Simulation summary

Task: estimate the DFT (PBEsol) result for BaLiCuSi (space group R3m).
Answer: density of electronic states g(E) within roughly 0.2 eV on either side of the Fermi level 0.396 states/eV per atom, average Fermi velocity 4.582 10⁵ m/s, arithmetic mean of the Voigt and Reuss shear moduli 23.08 GPa, Young's modulus E in the Hill approximation 59.26 GPa, elastic stiffness c11 109.9 GPa and elastic stiffness c12 21.32 GPa

Q: What does r²SCAN+SOC give for MnAu2 (space group I4/mmm)?
A: The density of electronic states g(E) within roughly 0.2 eV on either side of the Fermi level is 0.321 states/eV per atom, the largest atomic spin magnetic moment is 4.113 μB and the largest absolute orbital contribution to an atom's magnetic moment is 0.011 μB.
In experiments on it, the ordered moment is 3.6 μB (powder, for Mn, 0 K, neutron diffraction).

Task: estimate the WC result for InGaAl2N3P (space group Pm).
Answer: density of electronic states g(E) within roughly 0.2 eV on either side of the Fermi level 0.062 states/eV per atom

Q: What does SG4 give for Ca2Cu3Si (space group R-3m)?
A: The density of electronic states g(E) within roughly 0.2 eV on either side of the Fermi level is 0.444 states/eV per atom.

Q: What does WC give for LaYCuZn (space group P4mm)?
A: The density of electronic states g(E) within roughly 0.2 eV on either side of the Fermi level is 0.968 states/eV per atom and the average Fermi velocity is 3.090 10⁵ m/s.

Task: estimate the DFT (LDA) result for Mo2PtNi (space group Pmm2).
Answer: density of electronic states g(E) within roughly 0.2 eV on either side of the Fermi level 0.817 states/eV per atom and average Fermi velocity 3.326 10⁵ m/s

Task: estimate the optB86b-vdW result for tetraindium tritelluride (space group R-3m).
Answer: density of electronic states g(E) within roughly 0.2 eV on either side of the Fermi level 0.498 states/eV per atom

Q: What does MS-B86bl give for CaRhP (space group P6_3/mmc)?
A: The density of electronic states g(E) within roughly 0.2 eV on either side of the Fermi level is 0.659 states/eV per atom.

Q: What does DFT (LDA) give for HfZr2N (space group C2) (+1% uniaxial strain along [100])?
A: The density of electronic states g(E) within roughly 0.2 eV on either side of the Fermi level is 0.624 states/eV per atom.

Task: estimate the r²SCAN-L result for AuIn (space group I4_1/amd).
Answer: density of electronic states g(E) within roughly 0.2 eV on either side of the Fermi level 0.397 states/eV per atom

Task: estimate the rMS-RPBEl result for TiIrCo2 (space group P4/mmm) (on the lattice of TiIrPt2).
Answer: density of electronic states g(E) within roughly 0.2 eV on either side of the Fermi level 0.648 states/eV per atom, average Fermi velocity 3.036 10⁵ m/s, spin polarization ratio near the Fermi energy -71.05 % and largest atomic spin magnetic moment 1.672 μB

Task: estimate the OFR2 result for SrCuSn3 (space group I4mm) (on the lattice of SrCuGe3).
Answer: density of electronic states g(E) within roughly 0.2 eV on either side of the Fermi level 0.182 states/eV per atom

Q: What does DFT (r2SCAN) give for LaPdAg2 (space group R3m)?
A: The density of electronic states g(E) within roughly 0.2 eV on either side of the Fermi level is 0.459 states/eV per atom and the average Fermi velocity is 5.426 10⁵ m/s.

Task: estimate the hybrid DFT (HSE06) result for Mo6IrCu (space group P4/mmm).
Answer: density of electronic states g(E) within roughly 0.2 eV on either side of the Fermi level 0.625 states/eV per atom

Q: What does r²SCAN+SOC give for RhPt2Al2 (space group P-3m1)?
A: The density of electronic states g(E) within roughly 0.2 eV on either side of the Fermi level is 0.213 states/eV per atom.

Q: What does r²SCAN+SOC give for Ba2InAuAs2 (space group P-6m2) (on the lattice of Ba2AgAuAs2)?
A: The density of electronic states g(E) within roughly 0.2 eV on either side of the Fermi level is 0.577 states/eV per atom.